Calculated properties

Crystal; Space group; Case; Functional; Remark; Result; expt.
Sn5SSe4; No. 166; ε_biax = -1% in the (0001) plane; LDA; -; V/N 24.9 A^3/atom; -
Ru2PtNiSi4; No. 6; -; SevenNet-0 (machine-learned potential); without LO-TO splitting; highest phonon wavenumber at q = 0 (without LO–TO splitting) 357 cm^-1; -
RhCo; No. 166; under 4 GPa pressure; r2SCAN; -; "N(E) within ~0.2 eV of E_F 1.028 states/eV per atom; Fermi-surface average of v_F 4.206 10⁵ m/s; DOS spin polarization near E_F -61.79 %; largest local magnetic moment (spin contribution) 2.103 μB"; -
MnSb2F12; -; sheet, +1.5% uniaxial strain in its plane, at right angles to a shortest lattice vector; r2SCAN; -; ionization potential (IP) 8.57 eV; -
InTe; No. 12; -; LDA; -; V/N 30.1 A^3/atom; InTe (Fm-3m): volume = 29.22 Å³/atom (diffraction)
Ga2TeS; No. 166; -; RPBE; -; "N(E_F) 0.427 states/eV per atom; Fermi-surface average of v_F 9.429 10⁵ m/s"; -
LiAl2; No. 225; -; r2SCAN; -; "N(E) within ~0.2 eV of E_F 0.344 states/eV per atom; Fermi-surface average of v_F 11.72 10⁵ m/s"; -
Ta5NbSb2; P-4m2; -1% biaxial strain in the (001) plane; LDA; -; N(E) within ~0.2 eV of E_F 0.370 states/eV per atom; -
Ru3Ni; No. 187; ε_biax = +2% in the (0001) plane; PBE; -; minimum optical phonon frequency ω_min at the Γ point (imaginary modes negative) 124.0 cm^-1; -
NaScMn2O4; No. 129; -; PBE+U; -; theoretical band gap on the k-point mesh, which may exceed the true gap (0 if below 0.1 eV) 0.31 eV; -
MnTiO4; Cmmm; +2.4% biaxial strain in the (100) plane, other dimensions held; LDA; -; magnetic moment per atom 0.00 μ_B/atom; -
Pb2BiTaO6; P4/mmm; -; PBEsol; -; V/N 15.3 A^3/atom; -
Pt2GaBi; No. 59; ε_biax = -3% in the (001) plane; PBEsol; doubtful; E(ε) − E(0) 17.15 meV atom⁻¹; -
AgCuIn2S4; No. 82; -; PBE; -; heat of formation -0.46 eV atom⁻¹; -
MgZn3S2Se2; P3m1; -; SCAN; -; theoretical energy gap 2.09 eV; -
Ni3Sb; No. 194; -; PBEsol; -; V/N 12.4 A^3/atom; Ni3Sb (Pmmn): volume = 13.02 Å³/atom (diffraction)
Pb2ZrTiO6; No. 25; -; SevenNet-l3i5 (machine-learned potential); without LO-TO splitting; highest phonon wavenumber at q = 0 (without LO–TO splitting) 716 cm^-1; -
InGaAlAs3; No. 25; -; SCAN; -; hole effective mass (harmonic mean over directions) 0.132 m0; -
beta-K2CO3; C2/c; +1.5% uniaxial strain along [010], other dimensions held; r2SCAN+rVV10; -; theoretical E_g (direct) 4.479 eV; -
Mo4SSe7; No. 6; -; LDA; doubtful; electron effective mass m* 0.63 m0; -
wurtzite AlAs; P63mc; +1.5% biaxial strain in the (0001) plane; PBE0; -; theoretical energy gap 2.96 eV; unstrained AlAs (F-43m): band gap = 2.16 eV
Ga2AsBr; No. 160; ε_biax = -0.5% in the (0001) plane; rev-vdW-DF2; -; minimum optical phonon frequency ω_min at the Γ point (imaginary modes negative) 35.87 cm^-1; -
α-Fe; -; under uniaxial strain of -1.2% in the [001] direction; PBEsol; -; theoretical energy gap 0.00 eV; unstrained Fe (Im-3m): band gap = 0 eV (a metal, no gap)
LaCu2; No. 191; ε_biax = -1.5% in the (11-20) plane; PBEsol; -; ε_zz (z normal to the (11-20) plane) 1.560 %; -
ZrWO5; No. 107; under 7.5 GPa pressure; LDA; doubtful; hole effective mass (harmonic mean over directions) 1.554 m0; -
In2PSb; No. 115; -; PBE; -; V/N 31.2 A^3/atom; -
CaPbSn2O6; No. 38; under 8 GPa pressure; HSE06@PBE; -; theoretical E_g (direct) 4.330 eV; -
Ca2TiNbO6; No. 123; -; SevenNet-l3i5 (machine-learned potential); -; V/N 12.6 A^3/atom; -
Nd2Hf2O7; Fd-3m; -; PET-OMat-S+D3(BJ) (machine-learned potential); -; V/N 13.7 A^3/atom; -
half-Heusler NbCoSb; -; -; LDA; without LO-TO splitting; highest phonon wavenumber at q = 0 (without LO–TO splitting) 238 cm^-1; -
GeSi9; No. 160; under uniaxial strain of -1.6% in the [0001] direction; PET-OMAD-S (machine-learned potential); -; V/N 20.1 A^3/atom; -
InGaAlP3; No. 156; ε_biax = +3% in the (0001) plane; HSEsol; -; theoretical E_g (direct) 1.574 eV; -